Computed values

DFT-LDA predicts that hexagonal ZnNaCO3F (space group P-6m2) (remark: without LO-TO splitting) has a highest optical phonon frequency at Γ of 1514 cm^-1.
PET-MAD-S 1.6+D3(BJ) (machine-learned potential) gives marcasite-type RuSb2 (space group Pnnm) (remark: without LO-TO splitting) a highest optical phonon frequency at Γ of 244 cm^-1.
AM05 gives rhombohedral silicon carbide (SiC) (space group R-3m) (remark: without LO-TO splitting) a highest optical phonon frequency at Γ of 940 cm^-1. Experiment gives SiC (3C (zinc blende), F-43m) a highest zone-centre phonon of 797.5 cm⁻¹ (292 K, FTIR reflectance).
DFT-LDA predicts that trigonal Ge2Sc2Te5 (space group P-3m1) (remark: without LO-TO splitting) has a highest optical phonon frequency at Γ of 248 cm^-1.
PET-OMat-S (machine-learned potential) gives orthorhombic SnZnTi2 (space group Pmmm) (under 6 GPa pressure) (remark: without LO-TO splitting) a highest optical phonon frequency at Γ of 271 cm^-1.
SevenNet-0 (machine-learned potential) predicts that orthorhombic TaZrHf2O8 (space group Pmm2) (remark: without LO-TO splitting) has a highest optical phonon frequency at Γ of 593 cm^-1.
rigid-ion Morse (force field) gives rhombohedral TiMg2GeO6 (space group R3) (remark: without LO-TO splitting) a highest optical phonon frequency at Γ of 831 cm^-1.
PET-OMat-S (machine-learned potential) gives dhcp aluminum (space group P63/mmc) (remark: without LO-TO splitting) a highest optical phonon frequency at Γ of 302 cm^-1.
PET-OMat-S (machine-learned potential) gives orthorhombic In6Zn3Nb4Si3 (space group Pmm2) (remark: without LO-TO splitting) a highest optical phonon frequency at Γ of 290 cm^-1.
GGA-PBEsol gives ThHg2 (space group P63/mmc) (-3.6% biaxial strain in the (10-10) plane) (remark: without LO-TO splitting) a highest optical phonon frequency at Γ of 138 cm^-1.
EAM (force field) predicts that Fe2CoPd3Ni2 (space group Pmmm) (remark: without LO-TO splitting) has a highest optical phonon frequency at Γ of 259 cm^-1.
MACE-MPA-0 (machine-learned potential) gives Al4PAs3 (space group R3m) (remark: without LO-TO splitting) a highest optical phonon frequency at Γ of 410 cm^-1.
PET-MAD-S 1.6 (machine-learned potential) predicts that monoclinic BeCaS4 (space group P21/c) (remark: without LO-TO splitting) has a highest optical phonon frequency at Γ of 460 cm^-1.
GGA-PBE gives Ca2PbP2 (space group P-4m2) (remark: without LO-TO splitting) a highest optical phonon frequency at Γ of 227 cm^-1.
PET-MAD-S 1.6 (machine-learned potential) predicts that trigonal Al3In3N5P (space group P3m1) (remark: without LO-TO splitting) has a highest optical phonon frequency at Γ of 792 cm^-1.
MACE-MPA-0 (machine-learned potential) predicts that orthorhombic Pb2ScKS6 (space group Amm2) (remark: without LO-TO splitting) has a highest optical phonon frequency at Γ of 450 cm^-1.